Simulation summary

[DFT (PBEsol)] Ti₂As(001) surface [I4/mmm, tetragonal], slab thickness = 14.1 Å: density of states within about 0.2 eV of the Fermi energy = 1.038 states/eV per atom
[DFT (PBEsol)] ScTi2PtN [I4/mcm], (100) surface, 5.7 Å film: density of states within about 0.2 eV of the Fermi energy = 0.868 states/eV per atom
[HSE06 hybrid DFT] Ag₄Tl₄S₆TeSe [P1, triclinic] (remark: doubtful: it includes the strain energy of another functional's geometry): mixing enthalpy with respect to C2 Ag₂Tl₂S₃Se and C2 Ag₂Tl₂S₃Te = 1.508 meV/atom
[DFT (PBEsol)] In₂AlAs₂Sb [Cm, monoclinic], selenium incorporated on the arsenic sublattice (site 2 of 4), doped with 12.5% selenium: calculated energy gap between occupied and unoccupied states = 0.000 eV
[r2SCAN meta-GGA] ScHfCu [P4/nmm, tetragonal]: atomic volume = 19.2 Å^3/atom
[HSE06 hybrid DFT] Au₅Ag₄Zn(110) surface [P4/mmm, tetragonal], slab thickness = 8.1 Å (remark: doubtful): density of states within about 0.2 eV of the Fermi energy = 0.216 states/eV per atom
[HSE06 hybrid DFT] BaMgZn₂Al₂ [P3̄m1, trigonal], gallium incorporated on the zinc sublattice, 1 in every 8 substituted: density of states within about 0.4 eV of the Fermi energy = 0.403 states/eV per atom
[MACE-MPA-0 (machine-learned potential)] InSnAu₄Sb₂Bi₄ [Pm, monoclinic]: bulk modulus B = 51 GPa
[r2SCAN+D3(BJ)-ATM] MgSc6SnN8 [P-42m], Si substituting for N (next to 1 Mg and 3 Sc), 1 in 16 (remark: doubtful: it includes the strain energy of another functional's geometry): substitution energy E_sub = 5.97 eV
[GLLB-SC] Ca₃Bi₃As₂PSe₂S [P1, triclinic]: CBM effective mass = 0.59 m_e
[r2SCAN+SOC] YNb₂Ru₃(110) surface [P4/mmm, tetragonal], slab thickness = 6.7 Å (remark: doubtful: it includes the strain energy of another functional's geometry): specific surface energy = 2.01 J/m²
[PET-OMat-S (machine-learned potential)] RhNiGe [F4̄3m, cubic]: polycrystalline shear modulus in the Voigt-Reuss-Hill approximation = 50.44 GPa, Hill Young's modulus EH = 137.2 GPa, elastic stiffness constant C11 = 255.0 GPa, elastic stiffness constant C12 = 118.4 GPa, elastic stiffness constant C44 = 41.12 GPa, Poisson's ratio (Voigt–Reuss–Hill average) = 0.360
[r2SCAN meta-GGA] Nb, slab model of the (001) surface, ca. 14 Å thick: density of states within about 0.2 eV of the Fermi energy = 1.069 states/eV per atom
[DFT (PBEsol)] FePt₃Ga [C2/c, monoclinic]: density of states within about 0.2 eV of the Fermi energy = 0.553 states/eV per atom, degree of spin polarisation around EF = -25.17 %, polycrystalline shear modulus in the Voigt-Reuss-Hill approximation = 70.07 GPa, Hill Young's modulus EH = 190.4 GPa, largest atomic spin magnetic moment = 3.047 μ_B, Poisson's ratio (Voigt–Reuss–Hill average) = 0.359
[DFT (PBEsol)] BaSrCrNbO₆ [F4̄3m, cubic] (remark: not the ground state): transverse sound velocity vt of the polycrystalline aggregate = 4.150 km s⁻¹, elastic-constant Debye temperature TD = 592.4 K
[BEEF-vdW] Ca₂Cu₃ZnGe₄ [P4̄m2, tetragonal], neutral calcium-on-copper antisite defect (4-fold site), 30-atom cell, chemical potentials of the pure elements (remark: doubtful: it includes the strain energy of another functional's geometry): ΔEf = 1.23 eV
[DFT (PBEsol)] ScIn₅CN₅ [P1, triclinic], closely spaced impurity pair: pair interaction energy (negative = attractive) = -0.682 eV
[DFT (PBEsol)] Ti₄V₂Co₅Ir [Cm, monoclinic]: formation energy from the elements = -0.36 eV/atom
[HISS] Pt₄SSe₄Te₃ [Pm, monoclinic]: density of states within about 0.4 eV of the Fermi energy = 0.199 states/eV per atom
[DFT (PBEsol)] TiPdP [Pnma, orthorhombic]: lowest Γ-point phonon frequency excluding acoustic modes (imaginary reported as negative) = 84.73 cm-1
[TASK] CeCo₃B₂ [P6/mmm, hexagonal]: density of states within about 0.4 eV of the Fermi energy = 0.619 states/eV per atom
[rMS-RPBEl] roterbärite (CuPdBiSe₃), (010) surface plane, slab thickness = 7.9 Å: EA = 4.61 eV
[r2SCAN meta-GGA] VNbCSn [P6̄m2, hexagonal], neutral missing vanadium atom, periodic cell with 32 atoms: mean radial shift ⟨Δr⟩ of the defect's first neighbours (negative if inward) = 0.037 angstrom, maximum host-atom displacement = 0.109 angstrom
[r2SCAN meta-GGA] TiCo₆P₄ [P6̄m2, hexagonal], sulfur incorporated on the phosphorus sublattice (6-fold site), 1 in every 12 substituted: length of lattice vector a = 6.450 angstrom, c-axis lattice parameter = 3.367 angstrom, doped-site bond distance d_avg, averaged over the 6 nearest neighbours = 2.265 angstrom, relative change in volume per atom = 0.237 %
[r2SCAN meta-GGA] Co₈Al(001) surface [I4/mmm, tetragonal], slab thickness = 7.0 Å: vacuum work function = 4.37 eV
[HSE06+D3(BJ)] ordered AuBr₀.₅I₀.₅ [Cmme, orthorhombic], cobalt incorporated on the gold sublattice (6-fold site), 1 in every 16 substituted: substitution energy E_sub = -0.34 eV
[DFT (PBEsol)] MnRuIrGe [F4̄3m, cubic] (remark: without LO-TO splitting): highest-frequency Γ mode without LO–TO splitting = 253 cm-1
[optB88-vdW] Zr₂NbPd [P4/mmm, tetragonal]: density of states within about 0.2 eV of the Fermi energy = 0.797 states/eV per atom, average Fermi velocity = 3.634 10⁵ m/s
[r2SCAN meta-GGA] BaAu [Pnma, orthorhombic], zinc incorporated on the gold sublattice, 1 in every 16 substituted: length of lattice vector a = 8.426 angstrom, b = 4.967 angstrom, c-axis lattice parameter = 6.435 angstrom, doped-site bond distance d_avg, averaged over the 9 nearest neighbours = 3.346 angstrom, relative change in volume per atom = 0.459 %
[rev-vdW-DF2] Sb₂SSeTe [P1, triclinic], neutral missing selenium atom (site 1 of 3), 30-atom cell, chemical potentials of the pure elements (remark: doubtful: it includes the strain energy of another functional's geometry): ΔEf = 1.49 eV
[HSE12s] Hf5Ti2C7 [C2/m], P substituting for C (site 2 of 4), 1 in 21: density of states within about 0.4 eV of the Fermi energy = 0.098 states/eV per atom
[TASK] SnCl₂ [C2/m, monoclinic], nanosheet, 2L (remark: doubtful: the cells may differ in a second way, such as a distortion that only some of them made, so their differences needn't come from the stated change): ionization energy = 6.57 eV [observed: SnCl2 (Pnma): ionisation energy = 6.6 eV (film, UPS)]